Computed values

| crystal | space group | case | theory | remark | theoretical VBM–CBM gap [eV] | experiment |
|---|---|---|---|---|---|---|
| Sn₂Si₂CGe₃ | #8 | - | HISS | - | 0.15 | - |
| CaNi₂AgZn₂ intermetallic | #164 | constrained to the CaAu₂AgZn₂ lattice | AM05 | - | 0.00 | - |
| In2Ga2AsSbP2 | Pm | - | GGA-PBEsol | - | 0.00 | - |
| Mg₅Cu₃ intermetallic | #65 | - | TM | - | 0.00 | - |
| Y₂HfN₂ (yttrium hafnium nitride) | #12 | - | r²SCAN | - | 0.00 | - |
| Ba₂AlTaO₆ (barium aluminum tantalate) | #225 | - | PBEsol0 | - | 5.82 | - |
| Ge₂Si₂C | #160 | biaxially strained by +2.4% in the (0001) plane | HSE06 | - | 0.00 | - |
| SrMg₂PtCd intermetallic | #107 | - | r²SCAN | - | 0.00 | - |
| MgHg₅S₅Se | #8 | - | HSE06 | - | 0.74 | - |
| Hf₃SSeTe₄ | #156 | - | LDA | - | 0.00 | - |
| In3Ga3P4Sb2 | P3m1 | +1.5% shear strain between [11-20] and [1-100] | r²SCAN+rVV10 | - | 0.00 | - |
| ordered Hf₀.₂₅Ti₀.₇₅C | #65 | constrained to the NbTi₃C₄ lattice | HISS | - | 0.00 | - |
| Y₂PtGa intermetallic | #38 | - | HSE06 | - | 0.00 | - |
| NbV3O10 | Pm | - | rVV10 | - | 1.43 | - |
| Y2RuFeZn | Imm2 | - | HSEsol | - | 0.00 | - |
| HfPt₇ intermetallic | #225 | - | HSE12+SOC | - | 0.00 | - |
| Ag₂ZnGeTe₄ | #121 | - | HISS | doubtful | 0.71 | - |
| SrTaNO₂ | #99 | - | DD-r²SCANH | - | 3.11 | SrTaNO2 (alloy, I4/mcm): band gap 2.16 eV (diffuse reflectance) |
| Tl2PdO2 | Cmc21 | - | HSE06 | doubtful: it relaxed to a cell whose proportions differ from the given one's by over 8% | 1.16 | - |
| TiNbMg | Imm2 | - | HSE06 | - | 0.00 | - |
| WMo3S8 | P-6m2 | +2.25% shear strain between [1-100] and [0001] | HISS | - | 1.41 | - |
| Mo | Im-3m | +3% uniaxial strain along [001], other dimensions held | LDA | - | 0.00 | unstrained Mo (Im-3m): band gap 0 eV (a metal, no gap) |
| Mg₂Cd₂STe₃ | #8 | biaxially strained by -2.4% in the (001) plane | BEEF-vdW | - | 1.13 | - |
| MgHfN₂ (magnesium hafnium nitride) | #141 | - | HSE06 | - | 1.80 | - |
| AlInV2O8 | C2/m | - | evGW0@r²SCAN | - | 5.88 | - |
| Li2ClI | I-42d | +3% biaxial strain in the (001) plane, other dimensions held | r²SCAN | - | 4.90 | - |
| Cd₄S₂SeTe | #156 | - | M11 | - | 5.25 | - |
| ordered Mg₀.₅Zn₀.₅O | #115 | biaxially strained by -2% in the (001) plane | HSE06 | - | 3.43 | Mg0.5Zn0.5O (alloy, P63mc): band gap 4.5 eV (film) |
| ordered Si₀.₅Sn₀.₅ | #45 | - | r²SCAN | - | 0.00 | - |
| α-plumbic oxide | - | - | mBJ | doubtful: so small a gap may close between the k-points | 0.07 | PbO2 (β, P42/mnm): optical gap 1.7 eV |
| CoNiCuAl₃ intermetallic | #156 | biaxially strained by -0.8% in the (11-20) plane | HSE06 | - | 0.00 | - |
| KBrCl₂ | #194 | - | HSE06 | - | 3.70 | - |